boron subphosphide (space group R-3m) was studied in HSE06 hybrid DFT, where its calculated band gap equals 3.49 eV. In experiments on it, the band gap is 3.3 eV (boron carbide type, 300 K, indirect, E perpendicular to c, optical absorption).
wurtzite gallium nitride (biaxially strained by -0.75% in the (0001) plane) was studied in Tersoff (force field), where its volume equals 11.3 Å³/atom. Experimentally, unstrained GaN (P63mc) has a volume of 11.52 Å³/atom (diffraction).